DFT results

Within DFT-HSE06, ordered Rb2AgAsSe0.5S3.5 in P1 (distant pair) is found to have a calculated maximum gap around the Fermi energy of 2.542 eV, a calculated highest occupied to lowest unoccupied eigenvalue gap of 2.542 eV and a pair binding energy (negative = bound) of 0.001 eV.

Within DFT-PBEsol, PdRb2Cl3I in Amm2 is found to have a Voigt–Reuss–Hill shear modulus of 6.82 GPa, a VRH-averaged elastic modulus E of 17.09 GPa, a VRH Poisson's ratio of 0.252, a longitudinal wave speed c_L in a polycrystal of 2.404 km/s and a shear sound speed (polycrystalline) of 1.383 km/s.

Within DFT-PBEsol, AlAsO4 in Cmmm is found to have a volume of 9.0 Å³/atom. In the lab, AlAsO4 (P3121) shows a volume of 13.66 Å³/atom (diffraction).

Within PET-OMat-S (machine-learned potential), the (110) surface of Cu3AsTe4 in Pmn21 (10.9 Å thick) is found to have a surface energy σ of 0.26 J/m2.

Within r²SCAN+rVV10, Cu2GeS2Te in Imm2 is found to have an E_form of -0.34 eV/atom.

AlScGe in Cmcm was studied in DFT-r2SCAN, where its volume equals 17.9 Å³/atom.

Within SevenNet-l3i5 (machine-learned potential), Al13Ge2P10Sb5 in P1 (close pair) is found to have a pair binding energy (negative = bound) of 0.287 eV.

The (100) surface of MoRh2Co in I4/mmm (5.6 Å film) was studied in PET-OMat-S (machine-learned potential), where its surface energy σ equals 2.64 J/m2.

Within DFT-HSE06, ordered AlP0.5Sb0.5 in Cm is found to have a calculated maximum gap around the Fermi energy of 1.357 eV and a calculated highest occupied to lowest unoccupied eigenvalue gap of 1.357 eV.

PdCo2Ni in P3m1 was studied in DFT-PBEsol, where its volume equals 11.6 Å³/atom.

AlGa2Sr in Pnma was studied in DFT-r2SCAN, where its E_form equals -0.49 eV/atom.

Within DFT-PBEsol, the point defect Pb_Si (site 1 of 2) in Pt2Si in P31m (1/9 substitution) is found to have a density of electronic states g(E) within roughly 0.4 eV on either side of the Fermi level of 0.193 states/eV per atom.